GFN1-xTB (tight binding) run on WSSe (space group P-6m2, hexagonal), P-6m2 ordering, 5% unlike pairs finished: computed electronic band gap = 0.96 eV; vs experiment: WSSe (P3m1): optical gap = 1.9 eV (film, 1 layer, 0 K, photoluminescence)
vdW-DF2 run on Ba2LaLi3O7 (space group Pmmm, orthorhombic) finished: heat of formation = -2.47 eV per atom
optB86b-vdW run on NaThCuS3 (space group Cmcm) (remark: doubtful: it includes the strain energy of another functional's geometry) finished: heat of formation = -1.52 eV per atom
r²SCAN+rVV10 run on epsilon-indium monoselenide finished: average volume per atom = 29.5 A^3/atom
MACE-MPA-0 (machine-learned potential) run on PbCaRu2O6 (space group I-42m), -2% uniaxial strain along [100] finished: average volume per atom = 12.3 A^3/atom
PET-MAD-S 1.6 (machine-learned potential) run on Hf2MoN3 (space group P-3m1) finished: frequency of the lowest Γ-point optical mode (negative values denote imaginary frequencies) = 96.18 1/cm
PET-OMat-S (machine-learned potential) run on HfNbO4 (space group P2_12_12, orthorhombic) (remark: without LO-TO splitting) finished: top zone-centre optical mode = 698 1/cm
r²SCAN run on CaHgF3 (space group R3c) finished: near-Fermi-level density of states (DOS, window half-width ≈ 0.2 eV) = 0.452 states/eV per atom
r²SCAN+rVV10 run on CdSnSe2 (space group P-6m2), on the lattice of CdSnS2 finished: near-Fermi-level density of states (DOS, window half-width ≈ 0.2 eV) = 0.299 states/eV per atom
GGA-PBEsol run on GaNO4 (space group I-4, tetragonal) finished: electron effective mass = 0.56 m0
GGA-PBEsol run on KEuHfWO6 (space group F-43m, cubic), external pressure of 3 GPa finished: lattice parameter a = 7.981 angstrom, ρ = 8.483 g/cc, avg. NN distance r_NN = 2.127 angstrom, shortest Hf–neighbor distance in the first coordination shell = 2.051 angstrom, d_max from Hf to its first coordination shell = 2.051 angstrom, change in cell volume = -1.505 %
r²SCAN+D3(BJ) run on Al2SeS (space group P3m1) finished: average volume per atom = 23.2 A^3/atom
optB88-vdW run on ZrTiSn2Se8 (space group P2/m), on the lattice of ZrTiSn2S8 finished: near-Fermi-level density of states (DOS, window half-width ≈ 0.4 eV) = 0.287 states/eV per atom
HSE run on CdHgZn2S4 (space group P3m1), -3% biaxial strain in the (0001) plane finished: computed minimum direct band gap = 1.582 eV
PBE+D3(BJ) run on SnCdTe2 (space group R3m, rhombohedral), under +1.5% shear between [1-100] and [11-20] finished: avg. NN distance r_NN = 2.839 angstrom, shortest Sn–neighbor distance in the first coordination shell = 2.864 angstrom, d_max from Sn to its first coordination shell = 2.969 angstrom
GGA-PBEsol run on CoAuSn8 (space group C222, orthorhombic) finished: near-Fermi-level density of states (DOS, window half-width ≈ 0.2 eV) = 0.374 states/eV per atom
rev-vdW-DF2 run on PbHgS2 (space group R3m, rhombohedral) finished: harmonic mean of the directional hole effective masses = 0.880 m0, polycrystalline shear modulus in the Voigt-Reuss-Hill approximation = 8.89 GPa, Young's modulus E in the Hill approximation = 24.79 GPa, elastic constant C11 = 48.92 GPa, elastic constant C12 = 30.74 GPa
GGA-PBEsol run on PbMgO2, free-standing 2D crystal finished: ionization potential = 4.54 eV
WC run on Mg5ZnS6 (space group C2/m) finished: electron effective mass = 0.37 m0
MACE-MPA-0 (machine-learned potential) run on rock-salt copper(I) bromide finished: average volume per atom = 19.8 A^3/atom; vs experiment: CuBr (F-43m): volume = 23.03 Å³/atom (diffraction)
MACE-MPA-0 (machine-learned potential) run on SnGe3 (space group P63mc), -1% biaxial strain in the (0001) plane finished: average volume per atom = 26.0 A^3/atom
GW (G₀W₀@PBE) run on ordered GaP0.5As0.5 (space group Cm, monoclinic) finished: computed electronic band gap = 1.89 eV; vs experiment: GaP0.5As0.5 (alloy, F-43m): band gap = 2.0 eV (300 K)
r²SCAN+rVV10 run on Ti2CS2 (space group I4/mmm), +2.25% shear strain between [110] and [001] finished: near-Fermi-level density of states (DOS, window half-width ≈ 0.2 eV) = 0.238 states/eV per atom, strain energy = 0.381 meV/atom, σ_shear = 0.305 GPa
DFT-LDA run on Ti2InN MAX phase, +3% uniaxial deformation along [0001], cell otherwise fixed finished: near-Fermi-level density of states (DOS, window half-width ≈ 0.2 eV) = 0.527 states/eV per atom, strain energy = 9.774 meV/atom, longitudinal stress in uniaxial tension (+) or compression (−) = 7.543 GPa
r²SCAN run on ordered Hf0.5Zr0.25Ti0.25O2 (space group R3m, rhombohedral), external pressure of 6 GPa finished: harmonic mean of the directional hole effective masses = 0.745 m0
GGA-PBE run on Ba2H3NSe6 (space group P-62m, hexagonal) finished: heat of formation = -0.49 eV per atom
GGA-PBE run on W3P (space group I-42m) finished: near-Fermi-level density of states (DOS, window half-width ≈ 0.4 eV) = 0.594 states/eV per atom
r²SCAN run on SnCuPF (space group P4/mmm, tetragonal) finished: bulk modulus = 77 GPa
GGA-PBE run on CSi2O6 (space group C222, orthorhombic) finished: heat of formation = -1.99 eV per atom
MACE-MPA-0 (machine-learned potential) run on Cd4MnSe5 (space group R3m), at 1 GPa finished: average volume per atom = 28.8 A^3/atom
GW (G₀W₀@LDA) run on ordered MoSe1.5Te0.5 (space group P3m1, trigonal), +1.2% (0001) biaxial strain finished: computed minimum direct band gap = 1.328 eV; vs experiment: MoSe1.5Te0.5 (alloy, P63/mmc): optical gap = 1.42 eV (1 layer, photoluminescence peak)
GW (G₀W₀@PBE) run on Ba2HfO4 (space group I4/mmm, tetragonal) finished: computed electronic band gap = 4.68 eV